Simulation summary

1. tetragonal PbLi2GeS4 [I-42m, tetragonal], under uniaxial strain of -1.2% in the [001] direction: HLE16 average ε∞ 5.604, static refractive index n(0) averaged over directions 2.367, birefringence (ne − no) 0.028
2. trigonal CdNaRbF6 [P312, trigonal]: HSE06 (remark: doubtful: a missing or small moment may come from starting with too little spin, or none) density of states within about 0.2 eV of the Fermi energy 1.176 states/eV per atom
3. tetragonal InSc2YN4 [I-4m2, tetragonal], -2.4% equibiaxial strain in (001): PBEsol volume per atom 11.9 A^3/atom
4. monoclinic AlGaTe2Se [Cm, monoclinic]: HSE06 volume per atom 30.1 A^3/atom
5. KNO2 [Imm2]: AM05 volume per atom 18.7 A^3/atom [observed: KNO2 (Cm): volume 18.41 Å³/atom (diffraction)]
6. tetragonal AlCd2NaS4 [I-42m, tetragonal]: r2SCAN+rVV10+SOC electron band mass 0.23 mₑ
7. monoclinic Mg2Sb2O7 [C2/m, monoclinic]: optB86b-vdW+U electron band mass 0.34 mₑ
8. tetragonal InZnY2 [P4/mmm, tetragonal]: r2SCAN volume per atom 24.5 A^3/atom
9. GaAl3N4 [R-3m], +1.5% uniaxial strain along [1-100], other dimensions held: PET-OMat-S (machine-learned potential) energy difference ΔE with respect to the unstrained lattice 3.245 meV per atom, σ_uniaxial (tensile > 0) 7.830 GPa
10. cubic GaAuMg [F-43m, cubic]: r2SCAN (remark: without LO-TO splitting) highest optical phonon frequency at Γ 239 1/cm
11. Na2TlPO4 [I-42m]: HSEsol electron band mass 0.65 mₑ
12. tetragonal HgAu2SiTe4 [I-42m, tetragonal]: r2SCAN (remark: without LO-TO splitting) highest optical phonon frequency at Γ 326 1/cm
13. monoclinic GaCdCuTe3 [Cm, monoclinic]: r2SCAN formation enthalpy -0.40 eV/atom
14. orthorhombic LuGeNO2 [Imma, orthorhombic]: MACE-MPA-0 (machine-learned potential) minimum optical phonon frequency ω_min at the Γ point (imaginary modes negative) -129.5 1/cm
15. chalcopyrite zinc silicon nitride, +1% equibiaxial strain in (110): HSE06 calculated energy gap 4.59 eV
16. HfGe [Fm-3m]: r2SCAN (remark: without LO-TO splitting) highest optical phonon frequency at Γ 223 1/cm
17. tetragonal GaCuMg6 [I4/mmm, tetragonal]: r2SCAN mass per unit volume 2.946 g/cm³, average nearest-neighbor distance 2.883 Å, unit-cell parameter a 4.473 Å, c-axis lattice parameter 15.72 Å, ⟨dNN⟩ (Cu site, 8-fold coordination) 2.790 Å
18. In3AlSb3As [Pmm2]: MACE-MPA-0 (machine-learned potential) Voigt–Reuss–Hill shear modulus 19.16 GPa, aggregate Young's modulus Y (VRH) 50.20 GPa, highest Γ-point phonon frequency of the simulation cell 288.6 1/cm, energy of mixing ΔE_mix (reference states: In3AlAs4 and In3AlSb4, both in space group Pmm2) 15.95 meV per atom, ν (Hill average) 0.310, estimated Vickers hardness (empirical correlation) 2.894 GPa
19. orthorhombic Zn4Au3NiSr2 [Amm2, orthorhombic]: AM05 density of states within about 0.4 eV of the Fermi energy 0.471 states/eV per atom, energy of mixing ΔE_mix (reference states: SrAu2Zn2 and SrNi2Zn2, both in space group I4/mmm) -8.614 meV per atom
20. P [R-3m]: LDA calculated energy gap 2.21 eV [observed: P (orthorhombic layered black phosphorus, Cmce): band gap 0.3 eV (electrical measurements)]
21. orthorhombic Sr3BaCs4As2Sb2 [Fmm2, orthorhombic]: PBEsol electron band mass 0.22 mₑ
22. tetragonal In2CuTi2Zr [I4/mmm, tetragonal]: r2SCAN unit-cell parameter a 4.236 Å, c-axis lattice parameter 24.53 Å, mass per unit volume 7.246 g/cm³, average nearest-neighbor distance 2.872 Å
23. Ba2SeS2 [C2/m]: PBEsol ⟨dNN⟩ for Se 2.568 Å, ⟨dNN⟩ for S 2.568 Å
24. trigonal PtHfS4 [P-3m1, trigonal], in the HfZrS4 lattice: HSE06+D3(BJ) calculated energy gap 1.76 eV
25. Mg5CdZn4Sn2 [I4/mmm], +2.4% biaxial strain in the (001) plane, other dimensions held: PBEsol (remark: without LO-TO splitting) highest optical phonon frequency at Γ 221 1/cm
26. GaAlInB2N5 [Cm], -0.8% biaxial strain in the (001) plane: PBEsol (remark: without LO-TO splitting) highest optical phonon frequency at Γ 1002 1/cm
27. trigonal Hf3S2Se2Te2 [P3m1, trigonal], -1.5% equibiaxial strain in (0001): r2SCAN density of states within about 0.2 eV of the Fermi energy 0.195 states/eV per atom
28. trigonal Al3PtZr2 [P3m1, trigonal]: PBEsol formation enthalpy -0.30 eV/atom
29. MoCo [P4/mmm]: HSE06 volume per atom 12.4 A^3/atom
30. cubic Al4Mn [Im-3m, cubic], in the MnGa4 lattice: MVS density of states within about 0.4 eV of the Fermi energy 0.317 states/eV per atom, maximum spin magnetic moment on a single atom 1.746 μB
31. Al3Ni2 [Cmmm]: PBEsol volume per atom 13.4 A^3/atom
32. Mn2CoZn [P4mm], -1.5% biaxial strain in the (100) plane: r2SCAN minimum optical phonon frequency ω_min at the Γ point (imaginary modes negative) 167.6 1/cm